First-principles data

At the r2SCAN level, the (201) surface of Nb2WSi2 in P4/mbm shows a surface energy σ of 2.17 J/m².
According to HSE06+D3, Ag2GeS3 in Cmc21 has a theoretical band gap of 1.77 eV. In experiments on it, the band gap is 1.98 eV (optical absorption edge).
According to r2SCAN, Heusler Fe2TiSn has a calculated density of 8.01 g/cm^3, a signed distance to the hull of all other phases (positive above) of 69 meV per atom, a cohesive energy of 4.43 eV per atom and a DOS at EF of 0.55 per eV per atom.
According to TASK, Li2ZrN2 in P-3m1 has a theoretical direct–fundamental bandgap difference (TASK) of 0.68 eV.
According to r2SCAN, from the Fermi surface, Ta3SiN2 in P63/mmc has a ⟨ωp⟩ of 4.64 eV.
According to phonons alone in r2SCAN, at 300 K, the titanium gallium germanide Ti2GaGe3 in Amm2 has a r2SCAN electron mean free path at room temperature of 10.5 nm.
At the r2SCAN level, ScFe6Ga6 in Immm shows a calculated density of 7.37 g/cm^3, a signed distance to the hull of all other phases (positive above) of -24 meV per atom, a cohesive energy of 4.05 eV per atom and a DOS at EF of 0.40 per eV per atom.
At the r2SCAN level, the copper aluminum sulfide CuAlS2 in P-4m2 shows a volume per atom of 18.3 Å³ per atom. As measured, CuAlS2 (I-42d) has a volume of 18.57 Å³/atom (diffraction).
At the r2SCAN level, the (110) surface of Hf2Pt3 in I4/mmm shows an E_vac − EF of 4.32 eV.
At the r2SCAN level, intermetallic Sc6Fe2Cd (100) in Immm shows an E_vac − EF of 2.92 eV.
At the r2SCAN level, intermetallic WNi6Al in P4/mmm shows a calculated density of 10.35 g/cm^3, a signed distance to the hull of all other phases (positive above) of 24 meV per atom, a cohesive energy of 5.16 eV per atom and a DOS at EF of 0.78 per eV per atom.
At the r2SCAN+rVV10 level, Bi4Te5S in R-3m (remark: without LO-TO splitting) shows a highest Γ-point phonon frequency of 211 cm⁻¹.
According to r2SCAN, the zirconium iron germanide Zr3Fe4Ge4 in Immm has a shear modulus μ of 74 GPa and an E-modulus of 190 GPa.
At the r2SCAN level, the potassium copper thorium sulfide KCuThS3 in Cmcm shows a formation energy from the elements of -1.70 eV per atom.
At the r2SCAN level, NbWNi6 in P4/mmm shows an rms Fermi velocity of 4.02 10⁵ m/s, an a-axis plasma energy ħω_p of 4.66 eV, a plasma frequency ωp along b of 4.66 eV and a plasma frequency along the c axis of 2.77 eV.
According to PBEsol, the barium tantalum oxide Ba3Ta2O8 in I41/a (temperature: 300) has a κL in the highest-conductivity direction (BTE, PBEsol, 300 K) of 1.52 W/(m·K), an average lattice thermal conductivity of the isotopically pure crystal at room temperature (BTE, PBEsol) of 1.46 W/(m·K), a proportion of heat-carrying phonon scattering caused by 4-phonon interactions at room temperature (Peierls-Boltzmann equation, DFT-PBEsol) of 5.3 %, a PBEsol BTE phonon MFP at 50% thermal conductivity accumulation at room temperature of 23.8 nm, a PBEsol lattice thermal conductivity κa at room temperature from the Peierls–Boltzmann equation of 1.52 W/(m·K) and a b-axis lattice thermal conductivity κ_lat at room temperature (PBEsol, phonon BTE) of 1.52 W/(m·K).
According to r2SCAN, intermetallic ScAgAl2 in P4/mmm has a ρ(300 K) of 9.7 μΩ-cm.
At the r2SCAN's bands fitted to HSE06's (with spin-orbit coupling) level, In2Te2S in Imm2 (temperature: 600, bands: hse06, doping: 19) shows a HSE06+SOC band gap of the bands used (negative for band overlap) of 1.63 eV.
At the HSE06 level, the potassium iodide KI3 in Pnma shows a theoretical band gap of 2.61 eV.
According to r2SCAN, the copper mercury aluminum sulfide CuHg2AlS4 in I-42m (temperature: 300) has a lattice thermal conductivity κL in the c direction at room temperature from the phonon BTE with the r2SCAN functional of 0.59 W/(m·K).
At the r2SCAN, Reuss's bound at 300 K level, HfTi3B8 in P6/mmm shows a r2SCAN Reuss-averaged bulk modulus at room temperature of 246.7 GPa.
At the r2SCAN+rVV10 level, the bismuth tin sulfide Bi2Sn2S5 in P-3m1 shows a shear modulus μ of 24 GPa and an E-modulus of 61 GPa.
According to phonons alone in r2SCAN, at 300 K, intermetallic MgPd2 in Pnma has a r2SCAN electron mean free path at room temperature of 39.0 nm.
According to r2SCAN, KBaBP2O8 (010) in Cc has a surface energy σ of 0.73 J/m².